crystal; symmetry; system; functional; result; expt.
VRh; Cmmm, #65; -; r²SCAN; "density of states within about 0.2 eV of the Fermi level 0.585 states/eV per atom; mean Fermi velocity 3.155 10⁵ m/s"; -
LiNi2P2; I4/mmm, #139; under biaxial strain of +4.5% in the (001) plane; optB88-vdW; lowest optical phonon at the zone centre (negative if imaginary) 96.57 cm⁻¹; -
Zr2C; P-3m1, #164; at the lattice parameters of Ta2C; r2SCAN+SOC; "density of states within about 0.2 eV of the Fermi level 0.656 states/eV per atom; mean Fermi velocity 3.475 10⁵ m/s"; -
GaAl2Sb3; C2221, #20; -; DD-r2SCANH+SOC; computed band gap 1.37 eV; -
In2Te5; I4/m, #87; -; HSE06; lowest optical phonon at the zone centre (negative if imaginary) 45.48 cm⁻¹; -
LuZrGe; P4/nmm, #129; -; PET-OMAD-S (machine-learned potential); volume 21.4 Å³ per atom; -
delta′-Ti2N; -; -; r²SCAN; "lattice constant a 4.129 Å; lattice constant c 8.853 Å; density 4.830 g/cm³; mean distance to the nearest neighbour 2.047 Å"; "a = 4.14, c = 8.805 Å (δ', 298 K, nominal composition, outside single-phase range); Ti2N (P42/mnm): density 4.91 g/cm³ (X-ray density)"
Ba3Lu4O9; R3; +2.4% biaxial strain in the (10-10) plane, other dimensions held; WC; computed smallest direct gap 3.255 eV; unstrained Ba3Lu4O9 (R3): band gap 5.64 eV (powder, diffuse reflectance)